Simulation summary

| Compound | Space group | Case | Theory | Remark | Result | measured |
|---|---|---|---|---|---|---|
| AgCuGa2Se4 | Amm2 | - | r2SCAN | - | shear modulus (Hill average) 21.77 GPa; Young's modulus (Hill average) 58.59 GPa; Poisson's ratio (Hill average) 0.345; longitudinal speed of sound in a polycrystal 4.067 km/s; transverse speed of sound in a polycrystal 1.976 km/s; elastic Debye temperature 231.3 K | - |
| CaGeSeO6 | P312 | (11-20) surface, 7.3 Å film | HSE06 | - | surface energy 1.04 J/m2 | - |
| Mg2Fe3P | R-3m | Zn substituting for Fe, 1 in 12 | r2SCAN | not the ground state | substitution energy -0.14 eV | - |
| Hf6C3N2O | C2/m | - | HSE06 | - | density of states within about 0.4 eV of the Fermi level 0.187 states/eV per atom | - |
| BaCaZn2Ga2 | P-3m1 | neutral Ba vacancy defect, 24-atom simulation cell, with respect to the elemental phases | TPSS | doubtful: it includes the strain energy of another functional's geometry | defect formation energy 2.87 eV | - |
| InGa3Al2As6 | C2 | (100) slab, 18.2 Å slab | HSE06 | - | calculated band gap 1.54 eV | - |
| Pb4AsI5 | C2/m | (100) surface, 9.6 Å film | r2SCAN | - | surface energy 0.07 J/m2 | - |
| TiVCoAl | - | (110) slab, about 8 Å thick, with gallium in place of the outermost aluminum | PBEsol | - | mean distance to the nearest neighbour 2.455 Å; height between the outermost atoms 6.533 Å; distance from a replaced site to the nearest atom of the rest of the film 2.524 Å | - |
| ferroelectric RbH2PO4 | Fdd2 | - | PBEsol | - | calculated widest gap near the Fermi level 5.445 eV; calculated gap between filled and empty levels 5.445 eV | - |
| Sr2ZrMnO6 | Fm-3m | - | r2SCAN | not the ground state | largest spin moment on one atom 2.594 μB | - |
| Ca2Pt3CuAl4 | C222 | Ga dopant on an Al site (site 1 of 3), site fraction 1/12 | r2SCAN+rVV10 | - | substitution energy 0.35 eV | - |
| Ti4Fe5Ga | P4/mmm | (101) slab, 8.6 Å slab | r2SCAN+rVV10 | doubtful | net moment 0.56 μB/atom | - |
| NaLi4NBr2 | R-3m | (11-20) slab, 5.7 Å slab | LDA | doubtful: it includes the strain energy of another functional's geometry | surface energy 0.39 J/m2 | - |
| TiNiGa | P-62m | (10-10) slab, 17.4 Å slab | PBEsol | - | density of states within about 0.2 eV of the Fermi level 0.780 states/eV per atom | - |
| Ga3AlN2P2 | P1 | neutral Al vacancy (4-fold site), 32-atom cell, from the pure elements | PET-MAD-S 1.6 (machine-learned potential) | - | defect formation energy 2.62 eV | - |
| Ti6N5 | C2/m | neutral N vacancy (site 2 of 3), 33-atom cell | MVS | - | density of states within about 0.4 eV of the Fermi level 0.446 states/eV per atom | - |
| TaV2Ru | F-43m | - | PET-OMat-S (machine-learned potential) | - | shear modulus (Hill average) 77.79 GPa; Young's modulus (Hill average) 208.3 GPa; elastic constant C11 371.9 GPa; elastic constant C12 137.4 GPa; elastic constant C44 58.79 GPa; Poisson's ratio (Hill average) 0.339 | - |
| CdZnO2 | P-4m2 | neutral O vacancy defect (next to 4 Cd), 32-atom simulation cell, with respect to the elemental phases | r2SCAN | - | defect formation energy 2.53 eV | - |
| Ba2IrO4 | I4/mmm | neutral Ir vacancy, 35-atom cell, from the pure elements | MACE-MPA-0 (machine-learned potential) | - | defect formation energy 0.29 eV | - |
| vanadium aluminium carbide MAX phase | P63/mmc | O dopant on a C site, site fraction 1/8 | r2SCAN | - | lattice constant a 2.880 Å; lattice constant c 13.12 Å; mean distance from the doped site to its 6 nearest neighbours 2.029 Å; change in volume per atom -0.192 % | - |
| Zn2Ga3AlO8 | R-3m | - | r2SCAN | - | lattice constant a 5.874 Å; lattice constant c 14.26 Å | - |
| fergusonite YNbO4 | C2/c | Cd substituting for Y, 1 in 4 | r2SCANh | doubtful: the moment doesn't fit the electron count, so bands are partly filled on this k-mesh | calculated widest gap near the Fermi level 4.532 eV; calculated gap between filled and empty levels 0.000 eV; net spin moment of the cell 0.750 μB; largest spin moment on one atom 0.074 μB | undoped YNbO4 (C2/c): band gap = 4.4 eV (transmittance) |
| YCuO3 | Pnma | (100) slab, 6.2 Å slab | r2SCAN | - | ionization energy 6.18 eV | - |
| Mo5Sn | Cmmm | - | mBEEF | doubtful: it includes the strain energy of another functional's geometry | energy of formation 0.14 eV/atom | - |